DFT results

crystal  symmetry  system  functional  remark  maximum zone-center phonon frequency (no LO-TO splitting) [cm^-1]  expt.
orthorhombic SrCo2CO  #69  -  PET-OMat-S (machine-learned potential)  doubtful: it relaxed to a cell whose proportions differ from the given one's by over 8%; without LO-TO splitting  866  -
InGaSe3  P63/mmc  on the lattice of InGaS3  PBE  without LO-TO splitting  321  -
2H-gold  -  -  MACE-MPA-0 (machine-learned potential)  without LO-TO splitting  129  -
rhombohedral digallium trisulfide (Ga2S3)  #167  (0001) biaxial strain, ε = +3.6%  PBEsol  without LO-TO splitting  343  unstrained Ga2S3 (Cc): highest zone-centre phonon 407 cm⁻¹ (powder, Raman scattering)
rhombohedral ordered In0.2Ga0.8P0.6As0.4  #160  -  PET-OMAD-S (machine-learned potential)  without LO-TO splitting  365  -
trigonal In3GaAl2N6  #156  -  PET-OMAD-S (machine-learned potential)  without LO-TO splitting  771  -
BaSnN3  Pm-3m  at 6 GPa  PBE  without LO-TO splitting  674  -
tetragonal CoPtNi6  #123  -  EAM (force field)  without LO-TO splitting  308  -
B1 hafnium(IV) carbide  -  -  r²SCAN  without LO-TO splitting  421  -
cubic AgS  #216  -  PBE+D3(BJ)  without LO-TO splitting  229  -
hexagonal NbWTe4  #187  -  optB88-vdW  without LO-TO splitting  242  -
rock-salt LaSe  Fm-3m  -  r²SCAN  without LO-TO splitting  181  -
orthorhombic TlCuO  #63  -  LDA  without LO-TO splitting  604  -
orthorhombic Cu2Co3Pt  #65  -  SevenNet-0 (machine-learned potential)  without LO-TO splitting  227  -
rhombohedral magnesium metastannate (MgSnO3)  #160  (0001) biaxial strain, ε = -2%  rev-vdW-DF2  without LO-TO splitting  764  -
B1 aluminium nitride  -  +2% uniaxial strain parallel to [111]  revTPSS  without LO-TO splitting  437  AlN (F-43m): highest zone-centre phonon 646 cm⁻¹ (film, infrared spectroscopic ellipsometry)
tetragonal TiSi2C3  #119  -  LDA  without LO-TO splitting  835  -
tetragonal Si3GeSn2  #119  pressurized to 3 GPa  SevenNet-l3i5 (machine-learned potential)  without LO-TO splitting  351  -
SnCd4SeTe4  R3m  -  PET-OMAD-S (machine-learned potential)  without LO-TO splitting  144  -
TiSiC2  R3m  -2% biaxial strain in the (0001) plane  PBEsol  without LO-TO splitting  770  -
Cd5S4Te  R-3m  -  PET-MAD-S 1.6 (machine-learned potential)  without LO-TO splitting  277  -
orthorhombic HfTa3CN3  #38  -  PET-OMat-S (machine-learned potential)  without LO-TO splitting  710  -
orthorhombic ordered Sn0.5Ge0.25Si0.25O2  #35  -  MACE-MPA-0 (machine-learned potential)  without LO-TO splitting  800  -
rhombohedral silver chromium diselenide (AgCrSe2)  #160  -  PBE  without LO-TO splitting  264  highest zone-centre phonon 263.7 cm⁻¹ (single crystal, in the basal plane, 14 K, infrared reflectivity)
tetragonal ordered CsSnCl1.5Br1.5  #99  -  PET-OMAD-S+D3(BJ) (machine-learned potential)  without LO-TO splitting  213  -
K4HgAs2  R-3m  -  r²SCAN  without LO-TO splitting  229  -
cubic ReSTe  #216  -  PBE  without LO-TO splitting  435  -
CsScMo2O8  P-3m1  -  PBE  without LO-TO splitting  951  -
tetragonal ordered MgSe0.25Te0.75  #115  (100) biaxial strain, ε = -0.75%  MACE-MPA-0 (machine-learned potential)  without LO-TO splitting  275  -
zinc blende copper monochloride  #216  -  PBEsol  without LO-TO splitting  168  highest zone-centre phonon 173 cm⁻¹ (single crystal, 80 K, Raman)
Co3PbC  Pm-3m  -  SevenNet-0 (machine-learned potential)  without LO-TO splitting  303  -
trigonal ordered In1.5Al1.5N2As  #156  -  MACE-MPA-0 (machine-learned potential)  without LO-TO splitting  693  -